| Compound | Symmetry | Case | measured | Theory | Remark | Result |
|---|---|---|---|---|---|---|
| Ru2IrNiSi8 | P2/m | - | - | DFT (PBEsol) | - | volume 14.5 Å³/atom |
| YCo5 | P6/mmm | -1.5% biaxial strain in the (10-10) plane, other dimensions held | - | DFT (PBE) | - | mean distance to the nearest neighbour 2.465 Å; shortest distance from Y to its first shell of neighbours 2.810 Å; longest distance from Y to its first shell of neighbours 3.124 Å |
| HfSi₃C₂Ge₂ | P3m1 | - | - | DFT (PBE) | doubtful: it includes the strain energy of another functional's geometry | energy of formation 0.17 eV/atom |
| Sn2SSe | Pmm2 | - | - | DFT (PBE) | - | energy of formation -0.42 eV/atom |
| KNa₃In₂Al₂ | P4̄m2 | +0.5% uniaxial strain along [110] | - | DFT (PBEsol) | - | density of states within about 0.2 eV of the Fermi level 0.199 states/eV per atom; energy relative to the unstrained cell 0.034 meV/atom; uniaxial stress, positive in tension 0.180 GPa |
| Cd₂SSe | P4̄m2 | -3.6% biaxial strain in the (001) plane | - | PET-OMAD-S (machine-learned potential) | - | energy relative to the unstrained cell 10.04 meV/atom; mean in-plane stress, positive in tension -1.760 GPa |
| Na2MgCd | P63/mmc | - | - | DFT-LDA | - | energy of formation 0.00 eV/atom |
| L10 NiFe | P4/mmm | -1% biaxial strain in the (001) plane | unstrained NiFe (P4/mmm): volume 11.49 Å³/atom (diffraction) | r2SCAN meta-GGA | - | volume 11.0 Å³/atom |
| wurtzite gallium(III) nitride | - | +2.4% biaxial strain in the (11-20) plane | unstrained GaN (P63mc): volume 11.52 Å³/atom (diffraction) | GFN1-xTB (tight binding) | - | volume 13.4 Å³/atom |
| TiMoS3 | P21/m | - | - | MACE-MPA-0 (machine-learned potential) | - | volume 17.0 Å³/atom |
| K₃NbO₈ | I4̄2m | -1% biaxial strain in the (110) plane | - | DFT (PBEsol) | doubtful | hole mass (harmonic mean over directions) 3.464 m_e |
| In₂AlGaAs₄ | Pm | +2.25% biaxial strain in the (010) plane | - | rSCAN | doubtful: the gap is so narrow that the bands may be crossed or inverted | computed smallest direct gap 0.021 eV |
| mercury(II) bromide | - | sheet | - | HSE06 hybrid DFT | - | computed smallest direct gap 3.327 eV |
| lanthanum lutetium oxide | R3̄c | - | - | SevenNet-0+D3(BJ) (machine-learned potential) | - | energy of formation -3.65 eV/atom |
| Si₄CGe₃ | Amm2 | +3% uniaxial strain along [100] | - | TPSS | - | density of states within about 0.2 eV of the Fermi level 0.131 states/eV per atom |
| α-lanthanum sesquisulfide | - | +1.5% biaxial strain in the (001) plane | unstrained La2S3 (γ, Th3P4-defect structure, I-43d): optical gap 2.9 eV | DFT (PBE) | - | computed smallest direct gap 0.919 eV |